First-principles data

formula, space group, system, expt., theory, remark, calculated E_g (direct) [eV]
rubidium niobate, #6, using the KNbO3 cell parameters, -, HSE06@PBE, -, 4.423
SnPbO3, #38, "under biaxial strain of -3.6% in the (001) plane, other dimensions fixed", "unstrained SnPbO3 (Fd-3m): band gap = 2.8 eV (powder, UV-vis diffuse reflectance)", GLLB-SC, -, 4.807
rutile titanium dioxide, -, +4.5% shear deformation between [100] and [001], "unstrained TiO2 (rutile, P42/mnm): smallest direct gap = 3.2 eV", HSE06, -, 3.381
InAl2As3, P3m1, -, -, HSE06@PBE, -, 1.579
Al4As3Sb, Cm, -, -, PBE, -, 0.957
B20 ruthenium monosilicide, -, +1% equibiaxial strain in (001), unstrained RuSi (P213): band gap = 0.26 eV (electrical transport), PBE, -, 0.327
anhydrite (CaSO4), Cmcm, -0.8% uniaxial strain along [100], -, PBEsol, -, 6.590
KO4Cl, #216, under an applied pressure of 4.5 GPa, KO4Cl (Pnma) at ambient pressure: band gap = 6.0 eV (approximate value), HSE06@PBE, -, 7.377
orthorhombic tridymite (silica), #20, -, "SiO2 (P42/mnm): optical gap = 8.75 eV (single crystal, 290 K, optical absorption threshold)", HSE06@PBE, -, 7.449
Al2B3N4P, #8, under an applied pressure of 3 GPa, -, LDA, doubtful: the gap is so narrow that the bands may be crossed or inverted, 0.784
Pb8S3Se5, #6, -, -, HSE06, -, 0.801
fluorite cadmium fluoride, #225, -1% equibiaxial strain in (111), unstrained CdF2 (Fm-3m): smallest direct gap = 8.7 eV, GW (G0W0 from PBE), -, 6.116